{"compound": "neodymium palladium antimonide (NdPd4Sb12)", "space_group": "Im-3", "method": "DFT (r2SCAN)", "remark": "4f moments left out", "net spin moment [μB/atom]": 0.0}
{"compound": "barium thorium bromide (BaThBr6)", "space_group": "Pmma", "method": "r2SCAN+rVV10", "net spin moment [μB/atom]": 0.0}
{"compound": "Ce-Ga compound Ce3Ga5", "space_group": "Cmcm", "method": "DFT (PBE)", "net spin moment [μB/atom]": 0.0}
{"compound": "MgNi2O3", "space_group": "I4/mmm", "method": "DFT (r2SCAN)", "net spin moment [μB/atom]": 0.0}
{"compound": "CuMn2Sb2O6(OH)4", "space_group": "P21/c", "method": "PBE0", "net spin moment [μB/atom]": 0.0}
{"compound": "KNb3O2N4", "space_group": "C2/c", "method": "r2SCAN+rVV10", "net spin moment [μB/atom]": 0.0}
{"compound": "Li2CuO2", "space_group": "Immm", "lab value": "saturation moment per atom = 0.198 μB (single crystal, in a saturating field, 1.45 K, pulsed-field magnetization to 60 T)", "method": "r2SCAN+rVV10", "net spin moment [μB/atom]": 0.0}
{"compound": "RbCu4TeS2", "space_group": "P4/mmm", "method": "DFT (r2SCAN)", "net spin moment [μB/atom]": 0.0}
{"compound": "rubidium calcium hydride (Rb3Ca2H6)", "space_group": "I4/mmm", "method": "DFT (PBE)", "net spin moment [μB/atom]": 0.1}
{"compound": "strontium copper antimonide (SrCuSb)", "space_group": "P63/mmc", "method": "DFT (r2SCAN)", "net spin moment [μB/atom]": 0.0}
{"compound": "Li-Ba-Pt compound Li2BaPt2", "space_group": "P-3m1", "method": "DFT (PBE)", "net spin moment [μB/atom]": 0.0}
{"compound": "NaV2O5", "space_group": "Pmmn", "method": "r2SCAN+rVV10", "net spin moment [μB/atom]": 0.0}
{"compound": "potassium lanthanum technetium oxide (KLaTc2O6)", "space_group": "Cmmm", "method": "DFT (r2SCAN)", "net spin moment [μB/atom]": 0.0}
{"compound": "BiGaO3", "space_group": "Pcca", "method": "r2SCAN+rVV10", "net spin moment [μB/atom]": 0.0}
{"compound": "potassium iron phosphide (KFe2P4)", "space_group": "I4/mmm", "method": "DFT (r2SCAN)", "net spin moment [μB/atom]": 0.1}
{"compound": "K4MgCr2F11", "space_group": "P42/mmc", "method": "r2SCAN+U", "net spin moment [μB/atom]": 0.0}
{"compound": "Hf-Pd-In compound Hf2Pd2In", "space_group": "P42/mnm", "method": "DFT (PBE)", "net spin moment [μB/atom]": 0.0}
{"compound": "K-Pt-Sn compound K3Pt4Sn4", "space_group": "I-43m", "method": "DFT (PBE)", "net spin moment [μB/atom]": 0.0}
{"compound": "sodium iron oxide (NaFe2O4)", "space_group": "P21/m", "method": "DFT (r2SCAN)", "remark": "the magnetic order is undecided", "net spin moment [μB/atom]": 0.0}
{"compound": "BiAuSeCl2", "space_group": "Cmcm", "method": "r2SCAN+D3", "net spin moment [μB/atom]": 0.0}
{"compound": "copper cadmium oxide (CuCdO2)", "space_group": "Pmma", "method": "DFT (r2SCAN)", "net spin moment [μB/atom]": 0.0}
{"compound": "Sc2OSe", "space_group": "P4/mmm", "method": "DFT (PBE)", "net spin moment [μB/atom]": 0.0}
{"compound": "Dy3Mg2MoS8", "space_group": "P-43m", "method": "DFT (r2SCAN)", "remark": "4f moments left out", "net spin moment [μB/atom]": 0.0}
{"compound": "Pb2YSbO6", "space_group": "C2/c", "method": "DFT (r2SCAN)", "net spin moment [μB/atom]": 0.0}